Computed values

rhombohedral CaPbTe2 [No. 166], (11-20) facet, t_film = 4.5 Å; PBEsol; average nearest-neighbour interatomic distance: 2.994 Å; extent of the slab's atomic coordinates along the surface normal: 2.451 Å; min. internuclear distance: 2.983 Å
cubic MoSi [No. 198], bismuth-for-silicon substitution, with 6.25% bismuth; LDA; D(E) averaged from about 0.4 eV below to about 0.4 eV above E_F: 0.644 states/eV per atom
3R-MoSSe [R3m]; r2SCAN; calculated bandgap: 0.76 eV; vs experiment: MoSSe (P3m1): optical gap 1.78 eV (film, 1 layer, 0 K, photoluminescence of the neutral exciton)
tetragonal V2CoNiSi2 [No. 115]; PBE (remark: doubtful); D(E) averaged from about 0.4 eV below to about 0.4 eV above E_F: 0.720 states/eV per atom; spin polarisation near the Fermi level: 41.70 %